Li3MnScO3F2 [P3m1, no. 156]; r2SCAN+U; highest magnetic moment on any atom 3.89 μB; magnetic polarization J 0.00 T; E(lowest non-FM order) − E(FM) -208 meV per magnetic atom
BaFe2S3 [Cmcm]; r²SCAN; highest magnetic moment on any atom 3.06 μB; magnetic polarization J 0.00 T; E(lowest non-FM order) − E(FM) -198 meV per magnetic atom [measured: ordered moment 1.2 μB (orthorhombic ladder structure, for Fe, 4 K, neutron powder diffraction)]
Ni4CrCl10 [Pnnm]; r2SCAN+U+rVV10; highest magnetic moment on any atom 3.39 μB; magnetic polarization J 0.00 T; E(lowest non-FM order) − E(FM) -54 meV per magnetic atom
Ca2FeIrO6 [P21/c]; r²SCAN; highest magnetic moment on any atom 3.74 μB; magnitude of the spin polarisation of the Fermi-level density of states 0.0 %
α-MoCl3 [C2/m]; r2SCAN+rVV10; highest magnetic moment on any atom 1.94 μB; magnetic polarization J 0.00 T
CsMn2AsPo [P4/mmm]; r2SCAN+rVV10; highest magnetic moment on any atom 4.09 μB; magnetic polarization J 0.00 T; E(lowest non-FM order) − E(FM) -319 meV per magnetic atom
MgMn4BeAs4 [P-4m2, no. 115]; r²SCAN; highest magnetic moment on any atom 3.93 μB; magnetic polarization J 0.00 T; E(lowest non-FM order) − E(FM) -440 meV per magnetic atom
Li4Fe3TiO8 [C2/m, no. 12]; r2SCAN+U; highest magnetic moment on any atom 3.96 μB; magnetic polarization J 0.00 T; E(lowest non-FM order) − E(FM) -5 meV per magnetic atom
EuIr2 [P63/mmc]; r²SCAN; highest magnetic moment on any atom 6.66 μB; magnetic polarization J 1.38 T; magnitude of the spin polarisation of the Fermi-level density of states 62 %; E(lowest non-FM order) − E(FM) 30 meV per magnetic atom
VFeNiZn [F-43m, no. 216]; r²SCAN; highest magnetic moment on any atom 2.13 μB; magnetic polarization J 0.00 T; magnitude of the spin polarisation of the Fermi-level density of states 0.0 %
MnCrCl4 [Fdd2, no. 43]; r2SCAN+U; highest magnetic moment on any atom 4.48 μB; magnetic polarization J 0.34 T; E(lowest non-FM order) − E(FM) -10 meV per magnetic atom
K2CoZrO4 [I-4, no. 82]; r2SCAN+U; highest magnetic moment on any atom 2.49 μB; magnetic polarization J 0.00 T; E(lowest non-FM order) − E(FM) -3 meV per magnetic atom